[r²SCAN] Sr2MnGaO5 in P1: maximum magnetic moment on an individual atom = 3.17 Bohr magnetons, net magnetization = 0.00 T, energetic preference for ferromagnetism over the lowest-lying alternative ordering = -2 meV per magnetic atom [expt.: Sr2MnGaO5 (Ima2): ordered moment 3.16 μB (for Mn, neutron powder diffraction)]
[PBE+U] Rb2MnO3 in C2/c: maximum magnetic moment on an individual atom = 2.77 Bohr magnetons, net magnetization = 0.00 T, energetic preference for ferromagnetism over the lowest-lying alternative ordering = -34 meV per magnetic atom
[r²SCAN+U] F2 Fe1 O1 Tl1 in Imma: maximum magnetic moment on an individual atom = 3.81 Bohr magnetons, net magnetization = 0.00 T, energetic preference for ferromagnetism over the lowest-lying alternative ordering = -240 meV per magnetic atom
[r²SCAN+U] RbNiF4 in P-62m: maximum magnetic moment on an individual atom = 0.92 Bohr magnetons, net magnetization = 0.00 T, energetic preference for ferromagnetism over the lowest-lying alternative ordering = -60 meV per magnetic atom
[r²SCAN] Al1 Ce1 Si2 in P3̄m1: maximum magnetic moment on an individual atom = 0.90 Bohr magnetons, net magnetization = 0.14 T, abs((N_↑ − N_↓)/(N_↑ + N_↓)) at E_F = 26 %, energetic preference for ferromagnetism over the lowest-lying alternative ordering = 4 meV per magnetic atom
[GGA-PBE] As2 Co1 Li2 V1 in P4̄m2: maximum magnetic moment on an individual atom = 1.02 Bohr magnetons, net magnetization = 0.00 T, abs((N_↑ − N_↓)/(N_↑ + N_↓)) at E_F = 0.0 %, energetic preference for ferromagnetism over the lowest-lying alternative ordering = -32 meV per magnetic atom
[r²SCAN] TiKrCl3 in P63/mmc: maximum magnetic moment on an individual atom = 0.57 Bohr magnetons, net magnetization = 0.00 T, energetic preference for ferromagnetism over the lowest-lying alternative ordering = -75 meV per magnetic atom
[r²SCAN] iron cobaltite (Co₂FeO₄) in Imma: maximum magnetic moment on an individual atom = 3.52 Bohr magnetons, net magnetization = 0.34 T, energetic preference for ferromagnetism over the lowest-lying alternative ordering = -197 meV per magnetic atom [expt.: Co2FeO4 (spinel, Fd-3m): saturation moment per atom 0.14 μB (0 K)]
[r²SCAN+U] LiV2O4 in Imma: maximum magnetic moment on an individual atom = 1.38 Bohr magnetons, net magnetization = 0.50 T
[r²SCAN+rVV10] Bi5 Tb3 Ti1 in Pbcm (remark: 4f moments left out; the magnetic order is undecided): maximum magnetic moment on an individual atom = 0.80 Bohr magnetons, net magnetization = 0.05 T, abs((N_↑ − N_↓)/(N_↑ + N_↓)) at E_F = 21 %, energetic preference for ferromagnetism over the lowest-lying alternative ordering = 0.0 meV per magnetic atom
[r²SCAN+rVV10] AgNiCl3 in R-3c: maximum magnetic moment on an individual atom = 1.54 Bohr magnetons, net magnetization = 0.00 T, energetic preference for ferromagnetism over the lowest-lying alternative ordering = -118 meV per magnetic atom
[r²SCAN+U] chromium antimonate (CrSbO₄) in I4₁md: maximum magnetic moment on an individual atom = 2.41 Bohr magnetons, net magnetization = 0.00 T, energetic preference for ferromagnetism over the lowest-lying alternative ordering = -8.6 meV per magnetic atom
[r²SCAN] Co2 Li1 Mn3 O8 in Cm: maximum magnetic moment on an individual atom = 3.24 Bohr magnetons, net magnetization = 0.00 T, energetic preference for ferromagnetism over the lowest-lying alternative ordering = -69 meV per magnetic atom
[GGA-PBE] Ir1 O4 Rb3 in I4/mmm: maximum magnetic moment on an individual atom = 0.65 Bohr magnetons, net magnetization = 0.00 T, energetic preference for ferromagnetism over the lowest-lying alternative ordering = -1.9 meV per magnetic atom
[r²SCAN] GdNi3Al2 in P6/mmm: maximum magnetic moment on an individual atom = 7.09 Bohr magnetons, net magnetization = 0.94 T, abs((N_↑ − N_↓)/(N_↑ + N_↓)) at E_F = 2 %, energetic preference for ferromagnetism over the lowest-lying alternative ordering = 4 meV per magnetic atom
[r²SCAN] β-TiFeH in Pmma: maximum magnetic moment on an individual atom = 1.61 Bohr magnetons, net magnetization = 0.39 T, abs((N_↑ − N_↓)/(N_↑ + N_↓)) at E_F = 29 %, energetic preference for ferromagnetism over the lowest-lying alternative ordering = 51 meV per magnetic atom
[r²SCAN] Na2 Ni1 O4 Sn1 in P2/m: maximum magnetic moment on an individual atom = 1.65 Bohr magnetons, net magnetization = 0.00 T, energetic preference for ferromagnetism over the lowest-lying alternative ordering = -5 meV per magnetic atom
[r²SCAN+D4] Ti6O3Te4I2 in Immm: maximum magnetic moment on an individual atom = 0.92 Bohr magnetons, net magnetization = 0.00 T, abs((N_↑ − N_↓)/(N_↑ + N_↓)) at E_F = 23 %
[r²SCAN] Eu1 Ir3 Ni2 in P6/mmm: maximum magnetic moment on an individual atom = 6.57 Bohr magnetons, net magnetization = 0.74 T, abs((N_↑ − N_↓)/(N_↑ + N_↓)) at E_F = 45 %, energetic preference for ferromagnetism over the lowest-lying alternative ordering = 10 meV per magnetic atom
[r²SCAN+rVV10] NiTeO3 in Pnma: maximum magnetic moment on an individual atom = 1.62 Bohr magnetons, net magnetization = 0.00 T, energetic preference for ferromagnetism over the lowest-lying alternative ordering = -43 meV per magnetic atom [expt.: ordered moment 1.88 μB (for Ni, along b, 2.5 K, neutron powder diffraction)]
[r²SCAN+U] vanadium sesquioxide (V₂O₃) in C2/c: maximum magnetic moment on an individual atom = 1.46 Bohr magnetons, net magnetization = 0.00 T, energetic preference for ferromagnetism over the lowest-lying alternative ordering = -21.7 meV per magnetic atom [expt.: ordered moment 1.2 μB (monoclinic, for V, low-temperature insulating phase)]
[r²SCAN+U] Ba1 Mn3 O4 in P2₁/m: maximum magnetic moment on an individual atom = 3.97 Bohr magnetons, net magnetization = 0.48 T, energetic preference for ferromagnetism over the lowest-lying alternative ordering = -126.2 meV per magnetic atom
[r²SCAN+rVV10] Br4 S8 Te1 V4 in Pmmn: maximum magnetic moment on an individual atom = 1.36 Bohr magnetons, net magnetization = 0.00 T, energetic preference for ferromagnetism over the lowest-lying alternative ordering = -93 meV per magnetic atom
[GGA-PBE] NiCoGeO4 in Imma: maximum magnetic moment on an individual atom = 2.46 Bohr magnetons, net magnetization = 0.00 T, energetic preference for ferromagnetism over the lowest-lying alternative ordering = -9 meV per magnetic atom